Simulation summary

[r2SCAN meta-GGA] K2 Mg1 O10 P2 W1 [#1]: enthalpy of formation = -2.6 eV per atom
[r2SCAN+rVV10] Br6 Ge1 In1 Sc1 [#149]: enthalpy of formation = -1.2 eV per atom
[r2SCAN meta-GGA] intermetallic Cr3Pt12Al [#123]: enthalpy of formation = -0.4 eV per atom
[r2SCAN meta-GGA] intermetallic Ce3In [#221]: enthalpy of formation = -0.3 eV per atom
[r2SCAN+rVV10] ThRhSb [F-43m]: enthalpy of formation = -1.2 eV per atom
[r2SCAN meta-GGA] intermetallic Sc5GaSn3 [#193]: enthalpy of formation = -0.7 eV per atom
[r2SCAN+U] CoTiO3 [R-3]: enthalpy of formation = -2.5 eV per atom [expt.: formation enthalpy -1208 kJ/mol (298 K, Kubaschewski's thermochemical tables)]
[r2SCAN meta-GGA] niobium aluminum boride Nb2AlB6 [#191]: enthalpy of formation = -0.5 eV per atom
[r2SCAN meta-GGA] K1 O6 Sr1 Tb1 W1 [#216]: enthalpy of formation = -3.0 eV per atom
[r2SCAN+rVV10] Sr3Rh2Sb4 [C2/m]: enthalpy of formation = -0.9 eV per atom
[r2SCAN meta-GGA] Sr2Pd3CuAs4 [P-4m2]: enthalpy of formation = -0.8 eV per atom
[r2SCAN meta-GGA] intermetallic Y4Rh3Zn [#47]: enthalpy of formation = -0.8 eV per atom
[r2SCAN meta-GGA] intermetallic Fe4NiPd3 [#12]: enthalpy of formation = 0.0 eV per atom
[r2SCAN+U] Sr2UZrO6 [P21/c]: enthalpy of formation = -3.5 eV per atom
[r2SCAN meta-GGA] intermetallic Ti2Ni3Sn2 [#160]: enthalpy of formation = -0.5 eV per atom
[r2SCAN meta-GGA] intermetallic MnPd9Cu2 [#123]: enthalpy of formation = -0.2 eV per atom
[r2SCAN meta-GGA] intermetallic Zr2Ti3Bi2 [#12]: enthalpy of formation = -0.3 eV per atom
[r2SCAN+U] copper iridium fluoride CuIrF6 [#15]: enthalpy of formation = -1.7 eV per atom
[r2SCAN meta-GGA] La2RhIrGa4 [Amm2]: enthalpy of formation = -0.8 eV per atom
[r2SCAN meta-GGA] LaCu3P2 [C2/m]: enthalpy of formation = -0.7 eV per atom
[r2SCAN meta-GGA] intermetallic Ni6RhZn [#123]: enthalpy of formation = -0.1 eV per atom
[r2SCAN meta-GGA] hafnium cobalt nickel silicide HfCoNiSi2 [#119]: enthalpy of formation = -0.7 eV per atom
[r2SCAN meta-GGA] As2 Br1 La5 O10 [#12]: enthalpy of formation = -3.1 eV per atom
[r2SCAN meta-GGA] SrInAsO [P63mc]: enthalpy of formation = -1.7 eV per atom
[r2SCAN+rVV10] RbPuGeSe4 [P-1]: enthalpy of formation = -1.2 eV per atom
[r2SCAN+rVV10] ordered NbSe0.5S1.5 [#166]: enthalpy of formation = -1.1 eV per atom
[r2SCAN+U] Mg1 O5 Si1 V1 [#9]: enthalpy of formation = -2.8 eV per atom
[r2SCAN meta-GGA] intermetallic TaNiRh2 [#123]: enthalpy of formation = -0.6 eV per atom
[r2SCAN meta-GGA] intermetallic Ag2Au3Zn2 [#12]: enthalpy of formation = -0.1 eV per atom
[r2SCAN+U] calcium iron oxide Ca2Fe2O7 [#227]: enthalpy of formation = -1.9 eV per atom
[r2SCAN meta-GGA] intermetallic Hf3Ru2Cu [#123]: enthalpy of formation = -0.6 eV per atom
[r2SCAN meta-GGA] intermetallic TiMnFe4 [#216]: enthalpy of formation = -0.1 eV per atom